{"formula": "Hf4ZrSnN8", "sg": "Amm2", "case": "+2.4% uniaxial strain along [010]", "xc": "DFT-PBEsol", "energy difference ΔE with respect to the unstrained lattice [meV per atom]": 10.68, "longitudinal stress in uniaxial tension (+) or compression (−) [GPa]": 11.97}
{"formula": "MoZn", "sg": "No. 139", "case": "-1% isotropic strain within the (100) plane", "xc": "r2SCAN+rVV10", "electronic DOS in a window of about ±0.2 eV centered on the Fermi energy [states/eV per atom]": 0.336, "energy difference ΔE with respect to the unstrained lattice [meV per atom]": 3.249, "⟨σ∥⟩ (tension positive) [GPa]": -3.576}
{"formula": "Cr6IrRh", "sg": "Pm-3", "case": "-2% biaxial strain in the (001) plane", "xc": "DFT-r2SCAN", "electronic DOS in a window of about ±0.2 eV centered on the Fermi energy [states/eV per atom]": 1.405, "⟨σ∥⟩ (tension positive) [GPa]": -11.19}
{"formula": "Ag3In2Sn2", "sg": "No. 107", "case": "-1% isotropic strain within the (001) plane", "xc": "SCAN", "electronic DOS in a window of about ±0.2 eV centered on the Fermi energy [states/eV per atom]": 0.288}
{"formula": "Ir5Ni3", "sg": "No. 65", "xc": "SevenNet-0 (machine-learned potential)", "atomic volume [Å3/atom]": 13.3}
{"formula": "NbAu6Ag", "sg": "C2/m", "xc": "optPBE-vdW", "atomic volume [Å3/atom]": 18.1}
{"formula": "Mg4MnSTe4", "sg": "No. 82", "xc": "PET-OMat-S (machine-learned potential)", "Hill shear modulus [GPa]": 12.29, "Young's modulus (Voigt–Reuss–Hill average) [GPa]": 33.29, "single-crystal elastic constant C11 [GPa]": 50.38, "single-crystal elastic constant C12 [GPa]": 29.67, "single-crystal elastic constant C13 [GPa]": 33.46, "single-crystal elastic constant C33 [GPa]": 47.60}
{"formula": "Ag3CuSe2", "sg": "R32", "xc": "rVV10+SOC", "remark": "doubtful: it includes the strain energy of another functional's geometry", "E_form [eV/atom]": -0.01}
{"formula": "CuFeS2 (copper iron sulfide)", "sg": "No. 82", "case": "+4.5% axial strain along [001] at fixed cross-section", "xc": "DFT-r2SCAN", "calculated minimum direct band gap [eV]": 0.641, "lab value": "CuFeS2 (I-42d): smallest direct gap 0.76 eV (film, spectroscopic ellipsometry)"}
{"formula": "C15 ZrCo2", "xc": "MACE-MPA-0 (machine-learned potential)", "longitudinal sound speed in the polycrystalline material [km/s]": 5.206, "transverse sound velocity vt of the polycrystalline aggregate [km/s]": 2.307, "θD from the mean sound velocity [K]": 322.5, "lab value": "Debye temperature 420 K (from elastic constants)"}
{"formula": "Rb2TiClBr5", "sg": "I4mm", "xc": "DFT-PBEsol", "E_form [eV/atom]": -1.68}
{"formula": "Ga2Al4As3N3", "sg": "P3m1", "xc": "DFT-HSE06", "remark": "doubtful: it includes the strain energy of another functional's geometry", "E_form [eV/atom]": -0.51}